## CGePbSn in P3m1
GGA-PBEsol results
density of states within about 0.2 eV of the Fermi level: 0.256 states/eV per atom
mean Fermi velocity: 3.854 10⁵ m/s

## CdHg3S4 in P-43m
Stillinger-Weber (force field) results
elastic Debye temperature: 228.6 K

## Ge$_{2}$SeTe in P2$_{1}$/m, 2D sheet, 2-layer stack
vdW-DF-cx results
remark: doubtful: the cells may differ in a second way, such as a distortion that only some of them made, so their differences needn't come from the stated change
ionization energy: 4.31 eV

## scheelite strontium tungstate
GGA-PBEsol results
formation energy: -2.70 eV per atom
measured: formation enthalpy = -398.3 kcal/mol (298 K)

## B$_{4}$ScTa in Pmmm, -1.5% biaxial epitaxial strain on (001), i.e. {10-10} referred to the hexagonal parent cell
GGA-PBEsol results
density of states within about 0.4 eV of the Fermi level: 0.111 states/eV per atom

## Ge$_{4}$NbRe in C2/m, (100) face, film 8.3 angstroms in thickness
GGA-PBEsol results
mean distance to the nearest neighbour: 2.653 Å
distance between the film's outermost nuclei: 6.984 Å
shortest distance between two atoms: 2.606 Å

## FeNO$_{2}$Sr in P4/mmm, C$_\text{N}$, x_C = 25%
GGA-PBE results
density of states within about 0.4 eV of the Fermi level: 0.488 states/eV per atom
spin polarisation near the Fermi level: -14.16 %
net spin moment of the cell: 8.403 μB
largest spin moment on one atom: 2.160 μB

## CoRh in R$\bar{3}$m
GGA-PBEsol results
magnetic moment: 1.02 μB per atom

## CsInO$_{2}$ in P6$_{3}$/mmc
HSE06 hybrid DFT results
computed widest gap near the Fermi level: 3.614 eV
computed gap between filled and empty levels: 3.614 eV

## Cl$_{2}$N$_{2}$TiZr in P2/m, 2D sheet, 1 layer thick
HSEsol results
electron affinity: 5.29 eV

## SrBe3O4 in P-62c, K substituting for Sr, 1 in 6
GGA-PBE results
substitution energy: 4.36 eV

## HoSb$_{2}$Sc in R$\bar{3}$m
MACE-MPA-0 (machine-learned potential) results
lowest optical phonon at the zone centre (negative if imaginary): 99.86 cm⁻¹

## zirconium titanate in C2/m, (100) face, film 10.1 angstroms in thickness
r2SCAN meta-GGA results
computed smallest direct gap: 2.530 eV
measured: bulk ZrTiO4 (alloy, Pbcn): band gap = 3.65 eV (diffuse reflectance at room temperature)

## Sb$_{2}$SnTe$_{4}$ in R$\bar{3}$m
r²SCAN+rVV10 results
volume: 32.7 Å³ per atom
measured: volume = 31.94 Å³/atom (diffraction)

## Ni2SiGe in Pmc21, (010) surface, 5.8 Å film
GGA-PBE results
computed band gap: 0.00 eV

## GeSeSn$_{2}$Te$_{2}$ in P3m1, As$_\text{Te}$ (6-fold site), on 1 of 8 sublattice sites
r2SCAN meta-GGA results
lattice constant a: 4.228 Å
lattice constant c: 11.22 Å
mean distance from the doped site to its 6 nearest neighbours: 3.017 Å
change in volume per atom: -2.798 %

## AlAs$_{2}$Ga$_{3}$P$_{2}$ in Pm
AM05 results
remark: doubtful: it includes the strain energy of another functional's geometry
energy of mixing from Al2PAs and Ga2PAs in the Pmn21 structure: -0.485 meV/atom

## fluorite-type Al$_{2}$Cu, (111) face, film 6.6 angstroms in thickness
GGA-PBEsol results
surface energy: 1.39 J/m²

## MoSe$_{4}$Ta in P$\bar{6}$m2, As$_\text{Se}$ (next to 3 Ta), on 1 of 16 sublattice sites
r²SCAN+D3(BJ)-ATM+SOC results
density of states within about 0.4 eV of the Fermi level: 0.345 states/eV per atom

## GaInSe$_{2}$ in Cm, 2D sheet, 2-layer stack
DFT-LDA results
remark: doubtful
electron affinity: 4.17 eV

## TiW$_{2}$ in Cmmm, (010) face, film 6.7 angstroms in thickness
rev-vdW-DF2 results
density of states within about 0.2 eV of the Fermi level: 1.155 states/eV per atom

## α-trititanium pentoxide, (001) face, film 14.6 angstroms in thickness
DFT-LDA results
density of states within about 0.2 eV of the Fermi level: 0.483 states/eV per atom

## H$_{4}$HfV in R$\bar{3}$m, Hf$_\text{V}^{×}$, supercell of 24 atoms
GGA-PBE results
remark: doubtful
density of states within about 0.4 eV of the Fermi level: 0.413 states/eV per atom
net spin moment of the cell: 3.456 μB
largest spin moment on one atom: 1.006 μB

## HfN$_{3}$Ti$_{2}$ in P$\bar{3}$m1, v$_\text{N}^{×}$ (next to 6 Ti), supercell of 24 atoms
GGA-PBE results
mean outward shift of the defect site's first shell of neighbours: 0.077 Å
largest shift of a host atom: 0.077 Å

## Ga2HfMoO8 in Cm
GGA-PBEsol results
remark: doubtful
electron effective mass: 2.35 electron masses

## AlInNa$_{2}$O$_{12}$Si$_{4}$ in C2
r2SCAN meta-GGA results
hole mass (harmonic mean over directions): 2.683 m_e

## AuPd$_{2}$Sn$_{2}$ in P3m1, (11$\bar{2}$0) face, film 8.9 angstroms in thickness
GGA-PBEsol results
remark: doubtful
density of states within about 0.2 eV of the Fermi level: 0.450 states/eV per atom

## Li6Cl5Br in P2/m, neutral Cl vacancy (site 2 of 3), 24-atom cell, from the pure elements
MS2 results
remark: doubtful: it includes the strain energy of another functional's geometry
formation energy: 4.72 eV

## chromium(II) fluoride in P2$_{1}$/c, (001) face, film 9.4 angstroms in thickness
r2SCAN meta-GGA results
work function: 4.31 eV

## HfTi3O8 in I-42m
GGA-PBE results
density: 5.960 g/cm³
mean distance to the nearest neighbour: 1.906 Å
lattice constant a: 4.879 Å
lattice constant c: 10.54 Å
mean distance from Hf to its 4 nearest neighbours: 2.067 Å
mean distance from Ti to its 4 nearest neighbours: 1.903 Å

## CdHgSeTe in R3m
GGA-PBE results
formation energy: -0.36 eV per atom

## AuPt$_{3}$ in Pm$\bar{3}$m
CHGNet 0.3.0 (machine-learned potential) results
volume: 16.4 Å³ per atom